First-principles data

HfN [P63/mmc], +1.2% uniaxial strain along [0001]
functional: PET-OMAD-S (machine-learned potential)
average volume per atom: 11 Å3/atom
experiment: unstrained HfN (Fm-3m): volume 11.53 Å³/atom (diffraction)